formula & symmetry & system & theory & remark & result & measured \\
\hline
stishovite (SiO2) & P42/mnm & Ag substituting for Si, 1 in 8 & TPSS & doubtful & net spin moment of the cell 0.500 μB; largest spin moment on one atom 0.200 μB & - \\
CdH$_2$O$_2$ & - & P$_{O}$ defect in a sheet, 12.5% P-doped & RPBE & - & calculated gap between filled and empty levels 0.000 eV & - \\
Hf2SnGeO8 & Pm & - & r2SCANh & doubtful: it includes the strain energy of another functional's geometry & energy of mixing from HfSnO4 and HfGeO4 in the P21/m structure 48.84 meV/atom & - \\
CHf$_4$N$_6$SiZr$_4$ & P2/m, no. 10 & - & PBE & - & density 9.673 g/cm³; mean distance to the nearest neighbour 2.293 Å; lattice constant a 5.763 Å; lattice constant b 3.288 Å; lattice constant c 11.07 Å; β of the conventional cell 100.2 ° & - \\
hcp Ni & P63/mmc & (0001) surface, 4.0 Å film & PBEsol & - & work function 5.18 eV & Ni (Fm-3m): work function 5 eV (approximate value, photoelectric) \\
Bi2Sb2STeSe4 & Pm & - & PBE+D3(BJ) & doubtful: the gap is so narrow that the bands may be inverted & mean electron effective mass 0.28 electron masses & - \\
ZrTi3Si4 & Pm & neutral Zr-on-Ti antisite (site 2 of 3), 32-atom cell, from the pure elements & PBE & - & formation energy -0.10 eV & - \\
Cd$_2$Mg$_2$OS$_5$Zn$_2$ & Cm, no. 8 & - & PBE+D3(BJ) & - & volume 20.7 Å³ per atom & - \\
BaSeS & Cc & (010) surface, 7.4 Å film & HSE06@PBE & - & electron affinity 2.43 eV & - \\
D022 niobium trialuminide & - & - & revTPSS & - & density of states within about 0.4 eV of the Fermi level 0.151 states/eV per atom & - \\
CIY & - & two-dimensional crystal & revPBE & - & density of states within about 0.4 eV of the Fermi level 0.237 states/eV per atom & - \\
Co (cobalt) & - & film with its surfaces parallel to the (0001) planes, ca. 14 Å thick, outermost cobalt exchanged for silver & PBE & - & mean distance to the nearest neighbour 2.453 Å; height between the outermost atoms 12.89 Å; distance from a replaced site to the nearest atom of the rest of the film 2.858 Å & - \\
AsGa$_4$P$_2$Sb & I-4, no. 82 & Sb$_{P}$ (q = 0) defect (site 2 of 2), periodic cell with 32 atoms & PBEsol & - & mean outward shift of the defect site's first shell of neighbours 0.190 Å; largest shift of a host atom 0.193 Å & - \\
Sb$_2$S$_3$ (antimony trisulfide) & Pnma, no. 62 & two-dimensional crystal, N = 3 layers & PBE & - & electron affinity 4.35 eV & - \\
CdI$_2$O$_6$ & P2$_1$2$_1$2$_1$, no. 19 & - & PBE+D3(BJ) & - & volume 15.8 Å³ per atom & volume 15.86 Å³/atom (diffraction) \\
BaTa$_2$O$_6$ (barium metatantalate) & Pbam, no. 55 & (100) face, thickness t = 9.1 Å & PBEsol & - & electron affinity 3.12 eV & - \\
Al4AsSb3 & Amm2 & Zn substituting for Al (next to 4 Sb), 1 in 16 & r2SCAN & - & lattice constant a 4.245 Å; lattice constant b 8.581 Å; lattice constant c 12.16 Å; mean distance from the doped site to its 4 nearest neighbours 2.599 Å; change in volume per atom -0.448 % & - \\
(11-20) Ge$_3$Si surface & P3m1, no. 156 & H-passivated thin film, t = 12.0 Å & optB86b-vdW & doubtful: it includes the strain energy of another functional's geometry & surface energy relative to the bulk and H2 molecules 0.482 J/m² & - \\
(110) bcc indium surface & - & thickness t = 10.5 Å & PBEsol & - & work function 3.85 eV & In (tetragonal, In type, I4/mmm): work function 4.08 eV \\
InGaTe2 & R-3m & (11-20) surface, 6.3 Å film & PBE & - & surface energy 0.31 J/m² & - \\
Cl$_2$F$_2$MnZn & Cmmm, no. 65 & - & PBEsol & - & formation energy -1.63 eV per atom & - \\
(11-20) CLaLi$_3$Se surface & P3m1, no. 156 & thickness t = 10.1 Å & PBEsol & - & ionization potential 2.96 eV & - \\
AuCuSnBi & P3m1 & (11-20) surface, 4.4 Å film & PBE & - & mean distance to the nearest neighbour 2.613 Å; distance between the film's outermost nuclei 2.736 Å; shortest distance between two atoms 2.580 Å & - \\
α-bismuth & - & - & r2SCAN+rVV10 & - & density of states within about 0.2 eV of the Fermi level 0.064 states/eV per atom & - \\